Computed values

crystal  symmetry  system  method  remark  result  lab value
S8SnTa3  -  2D form  PBEsol  -  E_vac − E_F 5.24 eV  -
BrMn2N  #166  -  PBE  not the ground state; doubtful  spin polarization near E_F 7.33 %  -
La3O8Re  #63  +2.25% shear, axes [010] and [100]  HSE06@PBE  -  calculated energy band gap 3.42 eV  -
Ta2SiTe2  -  sheet  PBE  -  E_vac − E_F 3.91 eV  -
AlInN3Sc  #12  ε_biax = -3.6% in the (100) plane, all other strains zero  LDA  doubtful  effective mass of electrons 0.86 m₀  -
zirconium orthogermanate (ZrGeO4)  #119  -  r2SCAN  -  orientationally averaged effective hole mass (harmonic average) 4.667 m₀  -
Pb2SnSSe2  Immm  -  PBEsol  -  volume 26.8 Å³/atom  -
InAlN2  P3m1  +1.5% uniaxial strain along [0001]  CHGNet 0.3.0+D3(BJ) (machine-learned potential)  -  strain-induced change in total energy 1.482 meV per atom; uniaxial stress σ (positive in tension) 2.470 GPa  -
Mn2O5Se  #12  -  PBE+U  -  volume 15.3 Å³/atom  -
AgCo5Sn2  #6  -  MACE-MPA-0 (machine-learned potential)  -  Hill-averaged shear modulus G_H 44.86 GPa; E_VRH 121.9 GPa; Hill-averaged Poisson ratio 0.358; polycrystalline longitudinal elastic wave velocity v_l 4.626 km s⁻¹; transverse acoustic velocity v_T in polycrystalline form 2.173 km s⁻¹; θ_D from elastic constants 302.2 K  -
BaGe2P2  #139  -  PBEsol  -  calculated energy band gap 0.00 eV  -
BaO6PbSnTi  #129  -  PBE  -  ΔE_f -2.21 eV atom⁻¹  -
titanium orthosilicate (TiSiO4)  #65  in the SnSiO4 lattice  GW (G₀W₀@PBE)  -  calculated energy band gap 2.64 eV  -
Cr2K3NaO8  #164  -  SevenNet-l3i5 (machine-learned potential)  -  volume 16.8 Å³/atom  volume 15.96 Å³/atom (diffraction)
AsCaLi2MgO8P  #143  -  PBEsol  doubtful  orientationally averaged effective hole mass (harmonic average) 6.748 m₀  -
ordered HfS1.75Te0.25  #160  -  MACE-MPA-0 (machine-learned potential)  -  ΔE_f -1.47 eV atom⁻¹  -